First-principles data

AuBa₂O₄(001) [I4/mmm] was studied in DFT-r2SCAN, where its surface energy γ equals 0.5 J m⁻².
Within a fit to the RPA's screening (on r²SCAN's bands), ordered Ga₀.₅Al₀.₅S [R3m] is found to have an inverse screening radius of 1.23 Å⁻¹.
Cu₂BiBS₄ [P3₁21] was studied in DFT-r2SCAN, where its calculated density equals 5.55 g/cm^3, its energy relative to the most stable decomposition products equals 49 meV per atom and its cohesive energy E_c equals 3.86 eV per atom.
Within r²SCAN+D4, HfCu [P4/nmm] is found to have a heat of formation of -0.1 eV per atom.
NaCl-type dysprosium monosulfide was studied in DFT-r2SCAN, where its B_0 equals 106 GPa.
Zn₂GeSiAs₄ [Pc] was studied in DFT-HSE06, where its mean atomic volume equals 22 Å³/atom.
BiHf₂S [P6₃/mmc] was studied in DFT-r2SCAN, where its rigidity modulus equals 56 GPa and its modulus of elasticity equals 144 GPa.
Within DFT-r2SCAN, Cd₂MgPrCsS₅ [P3m1] (remark: 4f moments left out) is found to have a magnetic moment of 0.0 μ_B/atom.
MoTa₂SnS₆ [P6₃22] was studied in DFT-PBEsol, where its B_0 equals 73 GPa.
Within DFT-r2SCAN, SnCs₅P₃ [P2₁/c] is found to have a κ_lat along the a axis at 300 K from the phonon Boltzmann equation in r2SCAN of 0.29 W/(m·K), a BTE-calculated b-direction phonon thermal conductivity κ_ph at 300 K in r2SCAN of 0.28 W/(m·K), a c-axis lattice thermal conductivity at 300 K from the Boltzmann transport equation with r2SCAN of 0.28 W/(m·K), a thermal-conductivity-weighted median phonon mean free path at 300 K from r2SCAN BTE calculations of 9.6 nm, a direction-averaged phonon thermal conductivity of the isotopically pure crystal at 300 K from the Boltzmann transport equation with r2SCAN of 0.28 W/(m·K) and a fractional four-phonon contribution to the inverse lifetime of heat-carrying phonons at 300 K from Boltzmann transport theory at the r2SCAN level of 13.0 %.
Within r²SCAN+rVV10, Pb2YAgTe4 [Cmmm] is found to have a magnetic moment of 0.0 μ_B/atom.
Within Boltzmann equation in r²SCAN, with Zn's mass set to 28, chalcopyrite zinc silicon phosphide (temperature: 300, grain: 20, mass of: Zn, mass: 28.0) is found to have an off-diagonal share of the phonon thermal conductivity at 300 K from r2SCAN Boltzmann transport with one atomic species assigned a different mass of 0.58 %, a Γ_4ph/Γ_total of heat-carrying phonons at 300 K (r2SCAN, BTE, mass of one element changed) of 6.1 %, a κ-weighted median phonon MFP at 300 K with mass substitution on one element (Boltzmann transport, r2SCAN meta-GGA) of 280.3 nm, a BTE-calculated LTC along the a axis at 300 K using r2SCAN with one element assigned a different mass of 48.38 W/(m·K), a b-axis lattice thermal conductivity at 300 K (BTE, r2SCAN) with the atomic mass of one element changed of 48.38 W/(m·K) and a κ_ph ∥ c (300 K, phonon BTE, DFT-r2SCAN, modified mass for one element) of 50.06 W/(m·K).
Al₂ZnNi₄Ge [I4/mmm] (spin-orbit: if heavy) was studied in DFT-r2SCAN, where its phonon-limited resistivity at 300 K along the most conductive direction (r2SCAN, with any spin-orbit correction) equals 9.89 μΩ·cm, its r2SCAN electrical resistivity anisotropy ratio (max/min, including any SOC correction) equals 1.00, its Ziman resistivity ρ_e-ph at T = 77 K (r²SCAN plus SOC correction, if any) equals 1.64 μΩ·cm, its relative increase in electron-phonon resistivity with temperature at 300 K in r²SCAN (spin-orbit correction included, if any) equals 0.360 % per K, its r2SCAN Drude scattering time τ of electrons at 300 K, including any SOC correction equals 11.5 fs and its plasma frequency ω_p (r²SCAN, with any spin-orbit correction) equals 6.54 eV.
NiSrBa₃O₅ [P4/nmm] was studied in r²SCAN+U, where its mean atomic volume equals 18 Å³/atom.
Pt₂PdZr [Cmcm] was studied in DFT-r2SCAN, where its heat of formation equals -1.1 eV per atom.
WAl₂SiON₄ [P3m1] was studied in r²SCAN+rVV10, where its mean atomic volume equals 10 Å³/atom.
BaGeSe2 [Cc] was studied in r²SCAN+rVV10, where its mean atomic volume equals 30 Å³/atom.
Within DFT-PBEsol, Ni₂CaAs₂ [I4/mmm] is found to have a magnetic moment of 0.0 μ_B/atom.
Al₃Ca₃SrSi₅ [Pmm2] was studied in DFT-r2SCAN, where its r2SCAN superconducting gap anisotropy on the Fermi surface equals 76 %, its coherence length ξ of the defect-free superconductor calculated with the r2SCAN functional equals 88 nm, its defect-free London length λ_L with the r2SCAN functional equals 74 nm, its twice the first moment of the Eliashberg function α²F(ω) in r2SCAN equals 273 meV² and its ω_log (r2SCAN) equals 10.9 meV.
Within DFT-r2SCAN, the (312) surface of ScZr4Os5 [P4/m] is found to have a work function Φ of 3.5 eV.
Within DFT-r2SCAN, the (100) surface of BaRuGe3 [I4mm] is found to have a work function Φ of 3.4 eV.
Within Boltzmann equation in r²SCAN+rVV10, cristobalite-type boron phosphate [I-4] (temperature: 300) is found to have a direction-averaged lattice thermal conductivity κ_L at 300 K from dispersion-corrected r2SCAN of 57.9 W/(m·K), a minimum over directions of the lattice thermal conductivity κ_l at 300 K from r2SCAN Boltzmann transport of 53.42 W/(m·K), a max-to-min anisotropy ratio of the phonon thermal conductivity at 300 K from r²SCAN BTE calculations of 1.13, a r2SCAN Boltzmann-equation mean phonon linewidth relative to frequency at 300 K of 0.59 % and a fractional contribution of intermode tunnelling to κ_ph at T = 300 K from the phonon Boltzmann equation in r2SCAN of 0.28 %.
Within r²SCAN+rVV10, Ga₁₃TlTe₂₀ [R3] is found to have a mean atomic volume of 32 Å³/atom.
ZnSiO3 [Pbca] was studied in DFT-r2SCAN, where its mean atomic volume equals 11 Å³/atom. Experimentally, it has a volume of 10.91 Å³/atom (diffraction).
Ag2SiSeS2 [Cmc21] (bands: hse06, direction: fastest, kelvin: 300, field: 100, length: 50) was studied in ensemble Monte Carlo (on r²SCAN's valleys corrected by HSE06), where its mean electron velocity over the first 50 nm of travel (E = 100 kV/cm) equals 2.45 10⁷ cm/s and its Monte Carlo electron mobility along the field equals 600 cm²/Vs.
Within r²SCAN+rVV10, the (131) surface of CsGd2CuS4 [Cmcm] is found to have a surface energy γ of 0.7 J m⁻².
Within G₀W₀@r²SCAN, Zr₄LiS₇ [R3m] (start: r²SCAN) is found to have a hot-electron lifetime at 2 eV (G0W0) of 3.0 fs, an inelastic mean free path of electrons at 2 eV from one-shot GW of 0.9 nm, a G0W0 quasiparticle lifetime of holes 2 eV below the Fermi level of 15.7 fs, a hot-hole inelastic mean free path λ_h at 2 eV from one-shot GW of 4.7 nm and an inelastic mean free path of electrons at 5 eV from one-shot GW of 0.5 nm.
lead molybdate [I4₁/amd] was studied in DFT-r2SCAN, where its mean atomic volume equals 17 Å³/atom. As measured, PbMoO4 (I41/a) has a volume of 14.88 Å³/atom (diffraction).
KP₃ [P1] was studied in DFT-HSE06, where its calculated smallest valence-to-conduction band separation at the same k-point equals 2.69 eV.
alpha-BiB3O6 [C2] was studied in DFT-r2SCAN, where its magnetic moment equals 0.0 μ_B/atom.
Cs3NiO2(O2) [P21/c] was studied in r²SCAN+U, where its calculated density equals 4.22 g/cm^3.
NiMgLi₃O₂F₃ [P2/m] was studied in DFT-r2SCAN, where its maximum magnetic moment on an individual atom equals 1.60 μB, its J_s equals 0.00 T and its energy gain of the FM state over the most stable alternative spin configuration equals -79 meV per magnetic atom.